DFT results

crystal; space group; case; lab value; functional; remark; V/N [Å3/atom]
AlBN2; Cm; under 4 GPa pressure; -; rev-vdW-DF2; -; 9.7
PdVGeSi; Pm; -; -; PET-OMat-S (machine-learned potential); -; 15.2
cubic potassium tetrahydridoborate; F-43m; +1% [110] uniaxial strain; unstrained KBH4 (P42/nmc): volume 12.01 Å³/atom (diffraction); r2SCAN; -; 12.1
MgZnNI; R3m; -; -; r2SCAN+SOC; -; 17.1
ordered Hf0.75Ti0.25C; Pmmm; biaxially strained by +2% in the (001) plane; -; r2SCAN; -; 12.3
ordered Cd0.2Hg0.2Zn0.6Te; Cm; ordered Cm structure with 33% unlike-atom pairs; -; PET-OMAD-S (machine-learned potential); -; 30.4
ordered Ga0.75Al0.25P0.75Sb0.25; Pmm2; -; -; GFN1-xTB (tight binding); -; 23.4
platinum monosilicide; Pm-3m; under 12 GPa pressure; PtSi (Pnma) at ambient pressure: volume 14.79 Å³/atom (diffraction); PET-MAD-S 1.6 (machine-learned potential); -; 13.6
silver copper selenide; Cmcm; under 10 GPa pressure; AgCuSe (Pmmn) at ambient pressure: volume 17.57 Å³/atom (diffraction); PET-OMat-S+D3(BJ) (machine-learned potential); -; 14.9
ordered InP0.8Sb0.2; R3m; biaxially strained by -1% in the (0001) plane; -; PET-OMat-S (machine-learned potential); -; 27.9
fcc cobalt metal; -; non-spin-polarized; Co (Fm-3m): volume 11.17 Å³/atom (diffraction); SCAN; -; 9.9
SrSc2PbO6; P4/mmm; under 3 GPa pressure; -; MACE-MPA-0 (machine-learned potential); -; 13.8
NiAg2In; P3m1; under 8 GPa pressure; -; r2SCAN; -; 15.8
wurtzite aluminium antimonide; -; -; AlSb (F-43m): volume 28.86 Å³/atom (diffraction); PBE; -; 30.1
MgCuSnGeO6; R3; -; -; PBEsol; -; 10.5
ordered Hf0.5Zr0.5WMo; Imm2; biaxially strained by +2.25% in the (001) plane; -; PET-MAD-S 1.6 (machine-learned potential); -; 18.6
hafnium germanate; P-4m2; -; HfGeO4 (I41/a): volume 10.34 Å³/atom (diffraction); PBE; -; 10.9
MgTi4O8; R-3m; -; -; MACE-MPA-0 (machine-learned potential); -; 11.6
Al3B2P3Sb2; R3m; at 4 GPa; -; PET-OMAD-S (machine-learned potential); -; 18.6
MgZnS2; P-4m2; -; -; LDA; -; 20.2
yttrium orthoscandate; Pm-3m; -; -; PBEsol; -; 12.5
ZrVW; Imma; biaxially strained by -1.2% in the (010) plane; -; PET-OMAD-S (machine-learned potential); -; 16.9
In2Sn; Fm-3m; -; -; r2SCAN; -; 30.8
YSc2InN4; P4mm; biaxially strained by -2.25% in the (001) plane; -; PBEsol; -; 12.1
In5Sb4Bi; I-4m2; -; -; LDA; -; 34.6
Na4AuTl3; P-4m2; -; -; PBEsol; doubtful: it relaxed to a cell whose proportions differ from the given one's by over 8%; 24.1
HfZrTiN3; P3m1; +0.8% [11-20] uniaxial strain; -; PBEsol; -; 10.9
ordered In0.25Ga0.75Te; P3m1; +1% [1-100] uniaxial strain; -; PBE+D3(BJ); -; 31.3
La3Tl; Pm-3m; -; volume 32.39 Å³/atom (diffraction); LDA+U; -; 29.6
SnHfO4; P-421m; -; -; PBEsol; -; 12.4
ilmenite-type nickel titanium trioxide; -; biaxially strained by -1.2% in the (0001) plane; unstrained NiTiO3 (R-3): volume 10.08 Å³/atom (diffraction); PET-OMat-S (machine-learned potential); -; 10.2
cobalt disilicide; P6/mmm; -; CoSi2 (Fm-3m): volume 12.87 Å³/atom (diffraction); PBEsol; -; 12.1